DFT results

Mg$_{2}$LaZn$_{4}$ in I4/mmm, No. 139, neutral La$_{i}$ center, calculated in a cell of 28 atoms by HSE06 hybrid DFT -> D(E) averaged from about 0.4 eV below to about 0.4 eV above E$_{F}$ 0.386 states/eV per atom
ScCo$_{2}$Ga$_{3}$ in Cmcm, No. 63 by WC -> D(E) averaged from about 0.4 eV below to about 0.4 eV above E$_{F}$ 0.583 states/eV per atom
NaNiO$_{2}$ in P2$_{1}$/c, No. 14 by HSE06 hybrid DFT -> largest local spin magnetic moment μ$_{spin}$ 0.903 μ_B [lab value: NaNiO2 (monoclinic Jahn-Teller distorted layered structure, C2/m): ordered moment = 1 μB (powder, for Ni, neutron diffraction)]
Cs$_{2}$TiF$_{4}$Cl$_{2}$ in C2/m, No. 12 by HISS+SOC -> computed E$_{g}$ (direct) 5.676 eV
HfTi$_{5}$N$_{6}$ in P4/mmm, No. 123, neutral V$_{N}$ center (site 3 of 4), 48 atoms per supercell, pure elements as reference by r2SCAN meta-GGA -> formation energy E$_{f}$ 3.09 eV
2H-ScCuO2 in P63/mmc, Pt substituting for Sc, 1 in 8 by r2SCAN meta-GGA -> net spin magnetisation per cell 1 μ_B, largest local spin magnetic moment μ$_{spin}$ 0.516 μ_B
Na$_{2}$PbI$_{4}$ in Cmmm, No. 65 by SOGGA11 (remark: doubtful: it includes the strain energy of another functional's geometry) -> E$_{form}$ -0.88 eV/atom
CaZrP$_{2}$O$_{8}$ in C2/m, No. 12 by MACE-MPA-0 (machine-learned potential) -> cell volume per atom 13.8 Å³/atom